DFT results

formula; symmetry; method; atomic volume [Å³/atom]; experiment
cesium metaphosphate (CsPO3); P-42_1c; r2SCAN meta-GGA; 18.6; -
zircon-type scandium vanadate; -; r2SCAN meta-GGA; 11.7; volume 11.79 Å³/atom (296 K, diffraction)
MgAl2Te4; P-42m; r2SCAN+rVV10; 32.0; -
ordered Ge0.875Si0.125O2; Cmmm; HSE06 hybrid DFT; 9.1; -
Ca2BN2; R-3m; r2SCAN meta-GGA; 20.9; -
Ag4Zn; P213; r2SCAN meta-GGA; 16.8; -
HfTiSn2O6; R3m; r2SCAN meta-GGA; 13.4; -
Cs2NaP3O9; R3; r2SCAN meta-GGA; 17.4; -
Mg3Cu8Sn; R3m; r2SCAN meta-GGA; 14.2; -
MnNi7; Fm-3m; r2SCAN meta-GGA; 10.8; -
BeGa2O4; Pnma; r2SCAN meta-GGA; 9.4; -
spinel cadmium aluminate; Fd-3m; r2SCAN meta-GGA; 10.5; -